{"formula": "ordered W0.5Mo0.5C", "sg": "P-6", "xc": "MS-PBEl", "formation energy [eV/atom]": 0.20}
{"formula": "Ta2Ti3Ir intermetallic", "sg": "R-3m", "xc": "DFT-PBEsol", "calculated band gap [eV]": 0.00}
{"formula": "Zn2GeSiSb4", "sg": "I-4", "xc": "mBEEF", "volume [Å³/atom]": 27.9}
{"formula": "zinc-blende mercury selenide", "case": "+2% biaxial strain in the (110) plane", "xc": "DFT (r2SCAN)", "volume [Å³/atom]": 30.1, "measured": "unstrained HgSe (F-43m): volume = 28.15 Å³/atom (diffraction)"}